At the HSE level, a nanosheet of Mo$_2$SSe$_3$ shows a calculated smallest valence-to-conduction band gap at the same k-point of 2.006 eV.
At the GGA-PBE level, AlRuLa$_2$O$_6$ in P4/mmm shows an average DOS within approximately ±0.2 eV of the Fermi level of 0.283 states/eV per atom.
According to rigid-ion Morse (force field), ordered Ba₀.₅Ca₀.₅TiO₃ in #123 (+0.75% uniaxial strain along [100]) has an E(ε) − E(0) of 0.319 meV per atom and a uniaxial tensile stress (negative in compression) of 1.118 GPa.
At the GGA-PBEsol level, Nb$_5$Ta$_5$N$_{12}$ in P321 shows a calculated electronic band gap of 0.00 eV.
According to r²SCAN, Al$_3$GaO$_6$ in R$\bar{3}$ (R$\bar{3}$-type order, 12% pairs of dissimilar atoms) has a calculated electronic band gap of 5.69 eV. When Al3GaO6 (alloy, R-3c) is measured, the band gap is 7.88 eV (film, XPS energy-loss onset).
According to GGA-PBEsol, NbTaO$_5$ in Cmcm has a calculated electronic band gap of 1.29 eV.
At the GGA-PBE level, TiHfO$_4$ in C2/m (under biaxial strain of +2% in the (010) plane) shows a lattice constant a of 11.21 Å, a cell parameter along the b axis of 3.891 Å, a lattice constant c of 7.877 Å, a mass density of 5.990 g/cm³, an avg. NN distance r$_{NN}$ of 1.977 Å and a minimum first-shell coordination distance d$_{min}$ of O of 1.906 Å. As measured, unstrained TiHfO4 (Pbcn) has a density of 7.21 g/cm³.
At the GLLB-SC level, MoWSe$_4$ in P$\bar{6}$m2 (under biaxial strain of +1.2% in the (0001) plane) shows a calculated smallest valence-to-conduction band gap at the same k-point of 1.508 eV. Experimentally, unstrained MoWSe4 (alloy, P63/mmc) has a smallest direct gap of 1.56 eV (optical absorption at room temperature).
At the GGA-PBEsol level, LiBO2 in P21/c (-2.25% uniaxial strain along [001]) shows an ε(0) of 5.5.
According to GGA-PBE, HfGe$_3$O$_8$ in Amm2 (in the unit cell of HfZr$_3$O$_8$) has a calculated electronic band gap of 0.00 eV.
According to MACE-MPA-0 (machine-learned potential), ZnSiO$_3$ in Ibam (under biaxial strain of -2% in the (100) plane) has an E(ε) − E(0) of 4.841 meV per atom and an average in-plane stress (σ$_{xx}$ + σ$_{yy}$)/2 (tensile > 0) of -2.527 GPa.
According to LDA, O1-NiO$_2$ (under biaxial strain of -0.75% in the (0001) plane) has an E(ε) − E(0) of 1.523 meV per atom and an average in-plane stress (σ$_{xx}$ + σ$_{yy}$)/2 (tensile > 0) of -3.612 GPa.
At the GGA-PBEsol level, HfSnSe4 in Imma shows an average DOS within approximately ±0.4 eV of the Fermi level of 0.270 states/eV per atom.
At the GGA-PBEsol level, TlRbBr$_4$ in P2$_1$/c shows a mass density of 4.628 g/cm³, an avg. NN distance r$_{NN}$ of 2.833 Å, a lattice constant a of 8.221 Å, a cell parameter along the b axis of 7.345 Å, a lattice constant c of 7.424 Å and a β (conventional cell) of 102.7 deg.
At the GGA-PBE level, Al$_8$MnLa$_2$ in P4/mmm shows an enthalpy of formation of -0.27 eV/atom.
At the GGA-PBE level, AgW$_4$Ta$_3$ in Pm (P = 15 GPa) shows a volume of 16.1 Å³/atom.
According to revTPSS, YB$_6$ in Pm$\bar{3}$m has a volume of 9.7 Å³/atom.
According to PBE+SOC, InAlSb2 in P-4m2 has a volume of 33.2 Å³/atom.
At the GGA-PBE level, Pb$_2$CGe in R3m shows a volume of 25.9 Å³/atom.
According to GFN1-xTB (tight binding), GeSi7 in P-4m2 has a calculated smallest valence-to-conduction band gap at the same k-point of 0.499 eV.
At the GGA-PBE level, alpha-GaAsO$_4$ shows an enthalpy of formation of -1.47 eV/atom. Experiment gives GaAsO4 (P3121) a formation enthalpy of -240.6 kcal/mol (298 K).
According to PET-OMat-S (machine-learned potential), cubic perovskite CaCsBr$_3$ has a volume of 38.4 Å³/atom.
According to HSE, a sheet of MoSeTe has a calculated smallest valence-to-conduction band gap at the same k-point of 1.910 eV.
At the GGA-PBE level, Zn$_2$STe in P$\bar{4}$m2 (under biaxial strain of -2% in the (001) plane) (remark: doubtful) shows an average high-frequency dielectric constant of 7.726.